Computed values

When ordered Cd<sub>0.5</sub>Zn<sub>0.5</sub>O in P3m1, No. 156 (+1% isotropic strain within the (0001) plane) is calculated with MACE-MPA-0 (machine-learned potential), the volume is 14.7 Å^3/atom. When WMoAl10 in P312 (-1.5% uniaxial strain along [11-20]) is calculated with PBEsol, the volume is 15.0 Å^3/atom. We ran PBEsol on Ti<sub>3</sub>V<sub>2</sub>N<sub>5</sub> in Immm, No. 71 (-1.5% uniaxial strain parallel to [100]) and found that its volume is 8.9 Å^3/atom. When BaPbTiSnO<sub>6</sub> in P4<sub>2</sub>/mmc, No. 131 (-2.4% uniaxial strain parallel to [001]) is calculated with PBE, the volume is 13.4 Å^3/atom. Experimentally, PtGe (Pnma) has a volume of 16.14 Å³/atom (diffraction). We ran PET-OMat-S (machine-learned potential) on MnP-type PtGe in Pnma and found that its volume is 16.8 Å^3/atom. We ran LAK on zinc blende Sn<sub>0.5</sub>Ge<sub>0.5</sub> and found that its volume is 30.6 Å^3/atom. When Na<sub>4</sub>ZrCO<sub>6</sub> in C2, No. 5 (+1.5% isotropic strain within the (010) plane) is calculated with PBE, the volume is 14.9 Å^3/atom. When TiCoNiSi<sub>3</sub> in R3m, No. 160 (-2% isotropic strain within the (0001) plane) is calculated with PBE, the volume is 13.6 Å^3/atom. In the lab, unstrained RbAgO (I4/mmm) shows a volume of 23.74 Å³/atom (diffraction). When RbAgO in I4/mmm (-1% biaxial strain in the (100) plane) is calculated with r²SCAN, the volume is 24.1 Å^3/atom. We ran r²SCAN on Cu<sub>12</sub>Sn<sub>3</sub>Sb in Pmm2, No. 25 (-1.5% isotropic strain within the (001) plane) and found that its volume is 14.0 Å^3/atom. When Ir (Fm-3m) is measured, the volume is 14.15 Å³/atom (diffraction). We ran PBE on Ir and found that its volume is 14.5 Å^3/atom. We ran PBEsol on In2TeS in R-3m (at 0.5 GPa) and found that its volume is 24.9 Å^3/atom. We ran r²SCAN on SrCaTi<sub>2</sub>O<sub>6</sub> in Imm2, No. 44 and found that its volume is 11.6 Å^3/atom. When Ge<sub>2</sub>SiC in P3m1, No. 156 (pressurized to 1 GPa) is calculated with LDA, the volume is 15.3 Å^3/atom. We ran PBEsol on La<sub>2</sub>IrCuSb<sub>4</sub> in P-4m2, No. 115 and found that its volume is 24.4 Å^3/atom. When LaCo5 (P6/mmm) at ambient pressure is measured, the volume is 14.96 Å³/atom (diffraction). When CaCu5-type LaCo<sub>5</sub> (pressurized to 3 GPa) is calculated with MACE-MPA-0 (machine-learned potential), the volume is 14.2 Å^3/atom.